Computed values

* VIrGe [F-43m, #216]: PET-OMat-S (machine-learned potential) incompressibility 192 GPa
* hexagonal MoP, +4.5% shear strain between [0001] and [11-20]: r2SCAN meta-GGA electronic density of states near the Fermi level (within about 0.2 eV) 0.374 states/eV per atom, Fermi velocity averaged over the Fermi surface 6.341 10⁵ m/s, Drude plasma energy ħω_p averaged over directions 5.479 eV, directionally averaged resistivity–mean free path product 11.53 10⁻¹⁶ Ω m², total energy per atom referenced to zero strain 15.68 meV/atom, τ_shear 7.765 GPa
* ZrAuGa [P63/mmc, #194]: PET-OMat-S (machine-learned potential) E_form -0.59 eV/atom
* SbInS3 [P21/m, #11]: DFT (PBEsol) incompressibility 25 GPa
* Zr4TaAl [Amm2]: r²SCAN+rVV10 E_form -0.11 eV/atom
* CaSe3 [Cmcm, #63]: DFT (PBEsol) V/N 25.6 Å³ per atom
* CsAgBr2 [R-3m]: PET-OMAD-S (machine-learned potential) wavenumber of the lowest-lying optical phonon at the Brillouin zone centre (negative if imaginary) 50.39 cm⁻¹
* A15 Nb3Au: DFT (PBEsol) Poisson's ratio (Voigt–Reuss–Hill average) 0.346, polycrystalline longitudinal sound velocity 5.071 km s⁻¹, aggregate shear-wave velocity VS 2.462 km s⁻¹, ΘD (elastic) 318.6 K [observed: Debye temperature 253 K (by calorimetry)]